First-principles data

HSE06 gives a neutral interstitial H atom in Sn4S5 (space group #87) (36-atom cell, S-rich) (remark: doubtful: it includes the strain energy of another functional's geometry) a defect formation energy of -0.2 eV.

PBEsol+DMFT predicts that the (11-20) surface of RuMoGe (space group #187) (4.2 Å film) has a largest lasting moment of a d shell in the paramagnet of 0.193 μB, a largest instantaneous moment of a d shell of 1.824 μB and a mass enhancement of the quasiparticles of 1.164.

HSE12s predicts that a sheet of ZrTeS4 has an ionization energy of 6.5 eV.

r²SCAN+SOC gives the neutral N self-interstitial in TiHf4CN4 (space group #87) (30-atom cell) a density of states within about 0.4 eV of the Fermi level of 0.312 states/eV per atom.

rVV10 gives As on the P site in Pt5MgP (space group #123) (1 in 4) a density of states within about 0.4 eV of the Fermi level of 0.423 states/eV per atom.

optB88-vdW predicts that Bi2SiO5 (space group Cmc21) has a hole mass (harmonic mean over directions) of 1.332 m_e.

PBEsol gives Sn4CuAu2 (space group #12) a bulk modulus of 78 GPa.

HSE06 predicts that a neutral Bi vacancy in Ba3ScBi2O9 (space group P-3m1) (30-atom cell, from the pure elements) (remark: doubtful: it includes the strain energy of another functional's geometry) has a defect formation energy of 9.9 eV.

r2SCAN gives a neutral vacant Bi site in BiScO3 (space group #148) (30-atom cell) a calculated widest gap near the Fermi level of 1.544 eV and a calculated gap between filled and empty levels of 0.000 eV.

HSE06 predicts that SnCa3Ge5P6 (space group #8) (remark: doubtful: it includes the strain energy of another functional's geometry) has an energy of mixing from CaGe2P2 and CaSn2P2 in the R-3m structure of 5.701 meV/atom.

PBEsol gives a neutral vacant Se site in Ni2Se3 (space group #167) (30-atom cell, Ni-rich) a defect formation energy of 0.9 eV.

r2SCAN predicts that Cl on the Se site in ordered ScSe0.8S0.2 (space group #87) (1 in 12) has a substitution energy of 1.0 eV.

HSE06 gives the (110) surface of Ti3Al7 (space group C2/m) (3.7 Å film) a density of states within about 0.2 eV of the Fermi level of 0.265 states/eV per atom.

r2SCAN gives the (101) surface of Zn4Cu5Ag (space group #123) (11.4 Å film) a surface energy of 1.5 J/m2.

r2SCAN predicts that Cu4NiPd (space group #123) has a lattice constant a of 2.675 Å, a lattice constant c of 9.954 Å, a density of 9.778 g/cm³, a mean distance to the nearest neighbour of 2.487 Å and a shortest distance between two atoms of 2.444 Å.

PBEsol+U gives the (010) surface of CoAuNa2O4 (space group #38) (7.2 Å film) (remark: not the ground state; doubtful: it includes the strain energy of another functional's geometry) a surface energy of -0.1 J/m2.

BEEF-vdW predicts that Na on the Mg site in alpha-Mg3N2 (1 in 24) (remark: doubtful: it includes the strain energy of another functional's geometry) has a substitution energy of 3.0 eV.

r²SCAN+rVV10 gives GeSbTe3 (space group #11) (remark: doubtful) a density of states within about 0.2 eV of the Fermi level of 0.528 states/eV per atom.

HSE06 predicts that Se on the Cl site in AuRb2Cl (space group #166) (1 in 7) has a lattice constant a of 4.897 Å, a lattice constant c of 23.98 Å, a mean distance from the doped site to its 6 nearest neighbours of 3.512 Å and a change in volume per atom of 1.469 %.

LDA predicts that the (110) surface of MgZr4Zn (space group P4/mmm) (4.4 Å film) has a work function of 3.2 eV.

PBEsol gives a neutral interstitial B atom in Rh7W (space group #225) (32-atom cell) a density of states within about 0.4 eV of the Fermi level of 1.050 states/eV per atom.

PET-OMat-S (machine-learned potential) gives a neutral P antisite on the In site (site 6 of 7) in In7P3AsSb3 (space group #8) (42-atom cell, from the pure elements) a defect formation energy of 1.8 eV.

EAM (force field) gives Au6PdMg (space group #69) a shear modulus (Hill average) of 26.60 GPa, a Young's modulus (Hill average) of 75.32 GPa, a Poisson's ratio (Hill average) of 0.416, a longitudinal speed of sound in a polycrystal of 3.393 km/s, a transverse speed of sound in a polycrystal of 1.289 km/s and an elastic Debye temperature of 169.2 K.

GW (G0W0 from PBEsol) gives an isolated sheet of Bi2Se2Te (space group #160) (3 layers) a calculated smallest direct gap of 0.383 eV. In experiments on bulk Bi2Se2Te (alloy, R-3m), the band gap is 0.25 eV (ARPES at 10-80 K).

HSE06 predicts that Ta7VCr2Rh2 (space group Cm) has a calculated band gap of 0.0 eV.

r²SCAN+SOC predicts that the (101) surface of HfCuGe2 (space group P4/nmm) (6.9 Å film) (remark: doubtful: it includes the strain energy of another functional's geometry) has a surface energy of 1.7 J/m2.

PBEsol gives Pd2TeSe6 (space group #162) a volume of 21 Å³/atom.

r²SCAN+SOC predicts that the (100) surface of Ba3SiCl2 (space group #71) (4.7 Å film) (remark: doubtful: it includes the strain energy of another functional's geometry) has a surface energy of 0.5 J/m2.

PBEsol predicts that the (11-20) surface of Ba2MgAu6Al (space group R-3m) (10.3 Å film) has a surface energy of 0.7 J/m2.

r2SCAN gives Ir3Y2LaMg3 (space group #38) a density of states within about 0.2 eV of the Fermi level of 0.490 states/eV per atom.

HSE12s predicts that ordered Ta0.75Nb0.25Au2 (space group #71) has a density of states within about 0.4 eV of the Fermi level of 0.243 states/eV per atom and an energy of mixing from NbAu2 and TaAu2 in the P6/mmm structure of -2.931 meV/atom.

GAM predicts that the (001) surface of Au2RbAsS4 (space group #23) (8.6 Å film) has an electron affinity of 3.7 eV.